## tetragonal beryllium selenate (#82)
DFT (r2SCAN) results
ΔEf: -1.43 eV/atom
experiment: BeSeO4 (phase not stated): formation enthalpy -890.36 kJ/mol (298.15 K)

## tetragonal Li2CaI4 (#91)
DFT (r2SCAN) results
ΔEf: -1.58 eV/atom

## monoclinic KSbO2 (#15)
DFT (r2SCAN) results
ΔEf: -1.65 eV/atom

## cubic Sr3CaO4 (#221)
DFT (r2SCAN) results
ΔEf: -3.00 eV/atom

## CaAs3 (P-1)
DFT (r2SCAN) results
ΔEf: -0.68 eV/atom

## NaSrBr3 (R-3)
DFT (r2SCAN) results
ΔEf: -2.15 eV/atom

## tetragonal Ti10OsSb5 (#97)
DFT (r2SCAN) results
ΔEf: -0.56 eV/atom

## rhombohedral MnPt4Cu3 (#166)
DFT (r2SCAN) results
ΔEf: -0.29 eV/atom

## SrV3O7 (Pmmn)
r2SCAN+U results
ΔEf: -2.72 eV/atom

## triclinic Fe6Ti4O15 (#2)
r2SCAN+U results
ΔEf: -2.41 eV/atom

## GeV4S8 (F-43m)
HSEsol results
ΔEf: -1.13 eV/atom

## tetragonal ScMn2Ga5 (#139)
DFT (r2SCAN) results
ΔEf: -0.37 eV/atom

## Sc3Co2 (C2/m)
DFT-PBEsol results
ΔEf: -0.27 eV/atom

## rhombohedral Li2Zn(CO3)2 (#148)
r2SCAN+rVV10 results
ΔEf: -1.84 eV/atom

## gallium phosphide
DFT (r2SCAN) results
ΔEf: -0.53 eV/atom
experiment: formation enthalpy -103 kJ/mol, or -0.535 eV per atom (from red phosphorus, at 298 K, by solution calorimetry in liquid tin)

## orthorhombic CdAlSbTe (#25)
DFT (r2SCAN) results
ΔEf: -0.35 eV/atom

## orthorhombic SrRhCd (#62)
DFT (r2SCAN) results
ΔEf: -0.31 eV/atom

## C54 titanium disilicide
DFT (r2SCAN) results
ΔEf: -0.52 eV/atom
experiment: formation enthalpy -170.9 kJ/mol, or -0.5904 eV/atom (powder, high-temperature calorimetry)

## tetragonal Ti3WN4 (#99), treated as non-magnetic
DFT (r2SCAN) results
ΔEf: -1.45 eV/atom

## tetragonal LaPt3P (#107)
DFT (r2SCAN) results
ΔEf: -1.11 eV/atom

## NaBS2 (R-3c)
r2SCAN+rVV10 results
ΔEf: -0.91 eV/atom

## Y2V2O7 (P-1)
r2SCAN+U results
ΔEf: -3.17 eV/atom

## CsPr(TeO3)2 (P-3m1)
r2SCAN+rVV10 results
ΔEf: -1.87 eV/atom

## cubic Ca2Ta2O6F (#227)
DFT (r2SCAN) results
ΔEf: -3.31 eV/atom